Calculated properties

compound	symmetry	system	theory	volume [Å³/atom]	measured
Ga2BP3	#156	at 1.5 gigapascals	MACE-MPA-0 (machine-learned potential)	17.4	-
Ge2BiIn3S8	C222	-	PET-OMat-S (machine-learned potential)	22.8	-
PbGeTi2O6	#107	(001) plane strained biaxially by -2%	DFT (PBE)	13.9	-
indium oxide	#160	-	PET-OMat-S+D3(BJ) (machine-learned potential)	13.7	In2O3 (R-3c): volume = 12.61 Å³/atom (diffraction)
ruthenium diselenide	#58	-0.8% [010] uniaxial strain	CHGNet 0.3.0 (machine-learned potential)	19.0	unstrained RuSe2 (Pa-3): volume = 17.42 Å³/atom (diffraction)
Sn3N4	P31c	-	SevenNet-l3i5 (machine-learned potential)	17.5	-
Ta2VC3	P-3m1	-	DFT (r2SCAN)	10.5	-
TiNbCu3	I4mm	-	DFT (PBEsol)	13.7	-